DFT results

As measured, AuCu (P4/mmm) has a volume of 14.39 Å³/atom (diffraction). Within HISS+SOC, L10 AuCu (space group P4/mmm) is found to have a cell volume per atom of 14.7 Å^3/atom.
Within MACE-MPA-0 (machine-learned potential), GdFe2 (space group F-43m) is found to have a cell volume per atom of 16.3 Å^3/atom.
Ta3VC2 (space group Pm) was studied in GGA-PBEsol, where its cell volume per atom equals 12.9 Å^3/atom.
ordered Sc4ZrZn0.5Hg0.5 (space group I4/mmm) was studied in HSE, where its cell volume per atom equals 23.4 Å^3/atom.